Calculated properties

formula; space group; functional; result; experimental value
ruthenium oxide; P42/mnm; GGA-PBE; energy of formation -1.07 eV/atom; formation enthalpy -305.1 kJ/mol, or -1.054 eV/atom (298 K, Kubaschewski thermochemical tables)
MgGa2H8; P-3m1; LDA; mean electron mass 0.47 m_e; -